First-principles data

According to r2SCAN, Ir2 Mg1 Se4 (space group #227) has a formation energy from the elements of -0.64 eV atom⁻¹.
At the PBEsol ΔSCF, scaled to measurement level, Al2 S4 Sr1 (space group #66) shows an estimated lowest 4f→5d absorption energy of Ce³⁺ of 3.23 eV.
According to r2SCAN+rVV10, Ca<sub>3</sub>Al<sub>2</sub>Si<sub>3</sub>O<sub>12</sub> garnet has a calculated minimum direct band gap of 5.86 eV.
According to r2SCAN+rVV10, LiBiO2 (space group Ibam) has a formation energy from the elements of -1.63 eV atom⁻¹.
At the HSE06+D3 level, K1 Na1 O1 (space group #129) shows a cell volume per atom of 15.1 Å^3/atom.
At the r2SCAN level, NdCoGe3 (space group I4mm) shows a density ρ of 7.72 g/cm3, a decomposition energy (negative if stable) of -14 meV per atom and a total DOS at the Fermi energy of 0.33 per eV per atom.
At the VASP (PBEsol) level, Cu<sub>2</sub>O co-doped with 10^18 cm⁻³ Na and 10^18.5 cm⁻³ S and grown at 700 °C with an anion share of 0.4 shows a log10 of the hole concentration in cm⁻³ of 20.29.
According to DD-r2SCANH, H2 O6 P2 Si1 (space group #147) has an offset of the lowest direct gap above the band gap computed with DD-r²SCANH of 0.19 eV.
At the r2SCAN level, Y2O2Se (space group P-3m1) shows a bulk modulus B<sub>0</sub> of 118 GPa.
At the a learned potential, on a structure that the potential relaxed and DFT didn't level, Ag3 Al3 O16 P4 (space group #2) shows a mean atomic volume of the structure optimised with a machine-learned potential and not with DFT of 11.13 Å^3/atom, a formation energy from a machine-learning potential on its own relaxed structure without DFT relaxation of -2.415 eV atom⁻¹ and a MLIP energy above competing phases (MLIP-relaxed structure, no DFT relaxation) of 67 meV per atom.
At the r2SCAN+rVV10 level, Ba1 Hg2 S4 Zn1 (space group #23) shows a cell volume per atom of 24.9 Å^3/atom.
According to r2SCAN+rVV10, the (0001) surface of Ca2Th5Si12 (space group P6/mmm) has a surface energy γ of 0.42 J m-2.
According to r2SCAN, B4 C1 O4 (space group #82) has a net magnetization of 0.00 μB per atom.
At the r2SCAN level, the (201) surface of BaNiP (space group Pnma) (no spin) shows a surface energy γ of 0.81 J m-2.
At the r2SCAN+rVV10 level, ThBeP2 (space group I-42d) shows a density ρ of 6.69 g/cm3, a decomposition energy (negative if stable) of 218 meV per atom, a cohesive energy (E<sub>coh</sub>) of 5.21 eV atom⁻¹ and a total DOS at the Fermi energy of 0.24 per eV per atom.
At the r2SCAN, against HSE06's band edges level, interstitial H in Au2Re3Se6 (space group C2/c) shows a donor level below the CBM of 0.35 eV, an acceptor energy level E<sub>A</sub> measured from the top of the valence band of 1.00 eV and an ionisation energy of the defect's deepest level with respect to the closer band edge of 0.35 eV.
According to r2SCAN+rVV10, Au2 In2 Pt1 (space group #164) has a cell volume per atom of 20.6 Å^3/atom.
According to HSE (25% exact exchange in Si, 33% in Ge) defect energies with mass action, germanium (dopant: gallium, concentration: 10^19.85 atoms/cm³, growth temperature: 900 °C) (remark: an upper limit) has a log10 of the compensating charge density in cm⁻³ of 12.
At the r2SCAN level, C2 Sc1 W1 (space group #166) shows a density ρ of 9.46 g/cm3, a decomposition energy (negative if stable) of -18 meV per atom, a cohesive energy (E<sub>coh</sub>) of 7.28 eV atom⁻¹ and a total DOS at the Fermi energy of 0.40 per eV per atom.
According to r2SCAN, the (021) surface of LaThN2 (space group Pmmn) has a work function of 2.32 eV.
According to r2SCAN, Ba1 N2 Sn1 (space group #122) has a cell volume per atom of 18.5 Å^3/atom.
According to r2SCAN, Nd1 Ni2 Sb1 Sn1 (space group #129) has a formation energy from the elements of -0.67 eV atom⁻¹.
According to the study of doping limits (r2SCAN+rVV10, against HSE06's band edges), Se1 Te1 Zn2 (space group #160) has a VBM-referenced Fermi energy at the hole-doping limit of -0.69 eV and an n-type pinning energy below the CBM of -0.17 eV.
At the r2SCAN level, Cu1 Gd2 O4 (space group #139) shows a density ρ of 8.22 g/cm3, a decomposition energy (negative if stable) of 0 meV per atom and a cohesive energy (E<sub>coh</sub>) of 6.20 eV atom⁻¹.
At the r2SCAN level, Br1 Cl2 Cu3 (space group #44) shows a density ρ of 4.66 g/cm3, a decomposition energy (negative if stable) of 54 meV per atom and a cohesive energy (E<sub>coh</sub>) of 3.08 eV atom⁻¹.
According to PBE, Be1 Os2 (space group #140) has a cell volume per atom of 12.0 Å^3/atom.
According to r2SCAN, Ca1 Cd1 N1 (space group #129) has a net magnetization of 0.00 μB per atom.
According to r2SCAN+rVV10, antifluorite Ca<sub>2</sub>Si has a cell volume per atom of 30.3 Å^3/atom.
According to PBE, Ba1 Ge1 Mg1 (space group #129) has a cell volume per atom of 29.2 Å^3/atom. When it is measured, the volume is 28.42 Å³/atom (diffraction).
At the VASP (PBEsol) level, ZnSe, doped with 10^19 cm⁻³ Li, grown at 600 °C with anion share 1 (remark: in holes, at the solubility limit) shows a log10 of the doping limit in cm⁻³ of 19.48.
According to r2SCAN, Ba3 Lu2 O5 Se1 (space group #123) (remark: without LO-TO splitting) has a highest phonon wavenumber at q = 0 (without LO–TO splitting) of 695 1/cm.
At the r2SCAN level, Al2 Ca1 O6 Th1 (space group #26) shows a density ρ of 6.64 g/cm3 and a cohesive energy (E<sub>coh</sub>) of 6.78 eV atom⁻¹.